{"formula": "trigonal LiHfSe₂", "sg": "P3̄m1", "xc": "r2SCAN+rVV10", "V/N [A^3/atom]": 19.5}
{"formula": "rhombohedral ZnAlAsSe", "sg": "R3m", "xc": "HSE", "V/N [A^3/atom]": 23.0}
{"formula": "Na2ZnSiTe4", "sg": "C2", "xc": "r2SCAN+rVV10", "V/N [A^3/atom]": 30.7}
{"formula": "BiFeO3", "sg": "Cc", "xc": "r²SCAN", "V/N [A^3/atom]": 13.5, "lab value": "BiFeO3 (R3c): volume = 12.46 Å³/atom (298 K, diffraction)"}
{"formula": "cubic Ba₂CdZn", "sg": "Fm3̄m", "xc": "r2SCAN+rVV10", "V/N [A^3/atom]": 35.1}
{"formula": "RbTl2Cr3O12", "sg": "C2/m", "xc": "r2SCAN+rVV10", "V/N [A^3/atom]": 16.2}
{"formula": "ZnF2", "sg": "Pa-3", "xc": "r²SCAN", "V/N [A^3/atom]": 10.5, "lab value": "ZnF2 (P42/mnm): volume = 11.56 Å³/atom (293 K, diffraction)"}
{"formula": "rhombohedral RbScSe₂", "sg": "R3̄m", "xc": "r²SCAN", "V/N [A^3/atom]": 27.6}
{"formula": "rhombohedral Ti₅C₃O₂", "sg": "R3̄m", "xc": "r2SCAN+rVV10", "V/N [A^3/atom]": 10.0}
{"formula": "tetragonal NbICl₄", "sg": "I4", "xc": "r2SCAN+rVV10", "V/N [A^3/atom]": 32.0}
{"formula": "tetragonal LuNi₂Ge₂", "sg": "I4/mmm", "xc": "r²SCAN", "V/N [A^3/atom]": 15.4}
{"formula": "Li5CdO3", "sg": "C2/m", "xc": "r²SCAN", "V/N [A^3/atom]": 9.9}
{"formula": "rhombohedral SrBeO₂", "sg": "R3̄c", "xc": "r²SCAN", "V/N [A^3/atom]": 13.1}
{"formula": "BaIn2Sb2", "sg": "P-6m2", "xc": "r2SCAN+rVV10", "V/N [A^3/atom]": 35.3}
{"formula": "hexagonal YTe", "sg": "P6̄m2", "xc": "r2SCAN+rVV10", "V/N [A^3/atom]": 29.3, "lab value": "YTe (Fm-3m): volume = 28.30 Å³/atom (diffraction)"}
{"formula": "tetragonal MgRh₂Al", "sg": "P4/mmm", "xc": "r²SCAN", "V/N [A^3/atom]": 14.0}
{"formula": "kyawthuite (BiSbO₄)", "xc": "HSE", "V/N [A^3/atom]": 13.2, "lab value": "volume = 12.86 Å³/atom (293 K, diffraction)"}
{"formula": "cubic Nb₆AuPb", "sg": "Pm3̄", "xc": "r²SCAN", "V/N [A^3/atom]": 18.4}
{"formula": "TaTc2Si", "sg": "Fm-3m", "xc": "r²SCAN", "V/N [A^3/atom]": 14.4}
{"formula": "orthorhombic Ca₃Pt", "sg": "Cmcm", "xc": "LDA", "V/N [A^3/atom]": 28.0}
{"formula": "tetragonal Zr₃Si₂", "sg": "P4/mbm", "xc": "r²SCAN", "V/N [A^3/atom]": 18.7}
{"formula": "cubic CsLiWO₄", "sg": "F4̄3m", "xc": "r²SCAN", "V/N [A^3/atom]": 21.5}
{"formula": "tetragonal CaHI", "sg": "P4/nmm", "xc": "r2SCAN+rVV10", "V/N [A^3/atom]": 23.4, "lab value": "volume = 24.70 Å³/atom (diffraction)"}
{"formula": "monoclinic VReO₆", "sg": "C2", "xc": "r²SCAN", "V/N [A^3/atom]": 12.7}